Simulation summary

compound; symmetry; system; theory; calculated E_g [eV]; lab value
cesium rubidium gold bromide (CsRbAuBr₄); Pmmm, no. 47; -; TPSS; 0.0; -
Bi₂GeO₅; Cmc2₁, no. 36; -; DD-r²SCANH; 4.3; Bi2GeO5 (orthorhombic, Cmc21): optical gap 3.35 eV (powder, nanostructure, from absorption edge near 370 nm, nanosheet microflowers, UV-vis diffuse reflectance)
1T-TiTe₂; -; -3% biaxial (112̄0) strain at constant perpendicular cell length; optB88-vdW; 0.0; unstrained TiTe2 (P-3m1): band gap 0 eV (metallic, no gap)
AuZrPO5; C2/c; on the lattice of AgZrPO5; r2SCAN; 2.3; -
intermetallic OsIn₃; P4₂/mnm, no. 136; -; r2SCAN; 0.6; -
In4AlP2Sb3; Imm2; -; HSE06; 0.6; -
intermetallic MnPd₂Pt₉; P4/mmm, no. 123; at the lattice parameters of MnCo₂Pt₉; HSE03; 0.0; -
W2Se3Te; P-6m2; -; r²SCAN+rVV10; 0.9; -
scandium silver vanadium telluride (Sc₃Ag₃VTe₈); R3̄m, no. 166; -; HISS; 0.0; -
GeI₃F; Pnma, no. 62; pressure: 4.5 GPa; rev-vdW-DF2; 1.7; -
vanadium tin selenide (VSn₂Se₆); C2/m, no. 12; under uniaxial strain of +3% in the [010] direction, other dimensions fixed; HSE06+D3(BJ); 0.0; -
AlB₂N₃; P6₃/m, no. 176; -; HSE06; 4.1; -